Computed values

We ran DFT-PBEsol on NaCl-type LiH (-1% equibiaxial strain in (001)) and found that its static ε$_r$ is 14.0. Experiment gives unstrained LiH (Fm-3m) a static permittivity of 12.9 (298 K, lithium-7 isotope). We ran rev-vdW-DF2 on PbZnS$_2$ in Cm, #8 (remark: doubtful) and found that its conduction-band effective mass is 0.46 m0. When W$_2$Ir$_3$Cu$_3$ in P$\bar{4}$m2, #115 (P = 15 GPa) is calculated with DFT-PBE, the D(E) averaged from about 0.2 eV below to about 0.2 eV above E$_F$ is 0.867 states/eV per atom. We ran DFT-PBE on GeO$_2$ in I4$_1$/amd, #141 (remark: without LO-TO splitting) and found that its ω$_{max}$(Γ) is 769 cm⁻¹. In experiments on GeO2 (rutile-type, P42/mnm), the highest zone-centre phonon is 873 cm⁻¹ (300 K, micro-Raman spectroscopy). When PtS$_2$ in Pa$\bar{3}$, #205 is calculated with DFT-r2SCAN (remark: doubtful: it includes the strain energy of another functional's geometry), the relative energy E$_{rel}$ (reference: P63mc structure) is 280.8 meV/atom. When Co$_2$Ni$_3$Al$_5$ in Cmmm, #65 is calculated with DFT-PBEsol, the ΔE$_f$ is -0.64 eV/atom. When MnZn in Pm$\bar{3}$m, #221 is calculated with MS2, the ΔE$_f$ is 0.01 eV/atom. We ran r2SCANh on Zn$_2$STe in P3m1, #156 (P3m1 site ordering, fraction of unlike pairs = 12%) and found that its calculated E$_g$ is 1.24 eV. Experimentally, ZnS0.5Te0.5 (alloy) has a band gap of 2.36 eV.